Computed values

Within r2SCANh, tetragonal strontium acetylide is found to have a volume of 19 Å3/atom. When it is measured, the volume is 19.09 Å³/atom (diffraction). Within MS2, cubic dimagnesium plumbide (Mg2Pb) (space group Fm-3m) is found to have a volume of 27 Å3/atom. Experiment gives it a volume of 26.62 Å³/atom (diffraction). D024 ZrPd3 (space group P63/mmc) was studied in optB88-vdW, where its volume equals 16 Å3/atom. When ZrPd3 (P63/mmc) is measured, the volume is 15.74 Å³/atom (diffraction). LaTi2Al20 (space group Fd-3m) was studied in vdW-DF3-opt2, where its volume equals 17 Å3/atom. Measurements on it find a volume of 17.52 Å³/atom (298 K, diffraction). tetragonal In5CoCe (space group P4/mmm) was studied in rVV10, where its volume equals 24 Å3/atom. Measurements on In5CoCe (P4/mmm) find a volume of 22.80 Å³/atom (diffraction). orthorhombic antimony sulfide bromide (SbSBr) (space group Pnma) was studied in vdW-DF2, where its volume equals 31 Å3/atom. In the lab, it shows a volume of 26.18 Å³/atom (diffraction). Within AM05, hexagonal perovskite Nb4Ba5O15 is found to have a volume of 14 Å3/atom. Experiment gives it a volume of 14.28 Å³/atom (298 K, diffraction). Within revPBE, rhombohedral tetraboron carbide is found to have a volume of 8 Å3/atom. Within rev-vdW-DF2, cubic lanthanum zirconium oxide (La2Zr2O7) (space group Fd-3m) is found to have a volume of 14 Å3/atom. When La2Zr2O7 (Fd-3m) is measured, the volume is 14.26 Å³/atom (diffraction). orthorhombic zinc silicon nitride was studied in rev-vdW-DF2, where its volume equals 10 Å3/atom. Within B3LYP, orthorhombic CdEuGeSe4 (space group Ama2) is found to have a volume of 30 Å3/atom. famatinite-type Cu3SbSe4 was studied in r2SCAN+D3, where its volume equals 22 Å3/atom. In the lab, Cu3SbSe4 (I-42m) shows a volume of 22.59 Å³/atom (diffraction). Within PBE, hexagonal disodium peroxide (Na2O2) (space group P-62m) is found to have a volume of 13 Å3/atom. As measured, it has a volume of 12.48 Å³/atom (diffraction). CoTa2O6 (space group P42/mnm) was studied in PBE+D3 (remark: D3 may have made this false), where its volume equals 12 Å3/atom. Measurements on it find a volume of 11.43 Å³/atom (diffraction). Within LAK, CdI2-type titanium(II) chloride (remark: it relaxed far from the starting structure) is found to have a volume of 23 Å3/atom. Within MACE-MPA-0 (a learned potential that was trained on PBE), at its own relaxed structure and not DFT's, yttrium hypocarbide electride (space group R-3m) is found to have a volume of 23 Å3/atom. In experiments on it, the volume is 22.71 Å³/atom (diffraction). Within B3LYP, cubic ZrO2 (space group Fm-3m) is found to have a volume of 11 Å3/atom. In experiments on it, the volume is 11.34 Å³/atom (diffraction). cubic Ag7AsS6 (space group P213) was studied in HSE06, where its volume equals 21 Å3/atom. As measured, it has a volume of 20.52 Å³/atom (diffraction). Within LAK, scheelite strontium tungsten oxide (space group I41/a) is found to have a volume of 15 Å3/atom. zinc telluride (ZnTe) (geometry optimized at the r²SCAN+rVV10 level) was studied in AFQMC (remark: in a supercell of 8 atoms, carried to the infinite crystal by the RPA), where its volume equals 28 Å3/atom. Measurements on it find a volume of 28.08 Å³/atom (diffraction). Sr2Si5N8 (space group Pmn21) was studied in SCAN, where its volume equals 12 Å3/atom. Within vdW-DF2, GdVO4 (space group I41/amd) is found to have a volume of 15 Å3/atom. In experiments on it, the volume is 13.63 Å³/atom (diffraction). Within SCAN, chalcopyrite CuInS2 (space group I-42d) is found to have a volume of 21 Å3/atom. Measurements on it find a volume of 21.04 Å³/atom (diffraction). TlSe-type thallium indium selenide was studied in revTPSS, where its volume equals 28 Å3/atom. Experiment gives it a volume of 27.77 Å³/atom (diffraction). Within BLYP, rhombohedral CrSc3O6 (space group R-3) is found to have a volume of 12 Å3/atom. Within vdW-DF-cx, CsCl-type iron monoaluminide is found to have a volume of 12 Å3/atom. In the lab, it shows a volume of 12.32 Å³/atom (diffraction). Within LDA, orthorhombic SnCu2Tl2S4 (space group Ibam) is found to have a volume of 21 Å3/atom. In experiments on SnCu2Tl2S4 (Ibam), the volume is 22.58 Å³/atom (175 K, diffraction). Within revPBE, MnWO4 (space group P2/c) is found to have a volume of 12 Å3/atom. Experimentally, it has a volume of 11.50 Å³/atom (diffraction). Zn2SiO4 (space group R-3) was studied in MS2, where its volume equals 12 Å3/atom. Measurements on it find a volume of 12.52 Å³/atom (diffraction). triclinic YbNaP2S6 (space group P-1) was studied in MS2, where its volume equals 22 Å3/atom. Within PBEsol, C15 Pt2Er is found to have a volume of 18 Å3/atom. In the lab, it shows a volume of 18.11 Å³/atom (diffraction). orthorhombic SnAg2BaS4 (space group I222) was studied in SCAN, where its volume equals 25 Å3/atom. Experiment gives it a volume of 24.78 Å³/atom (diffraction).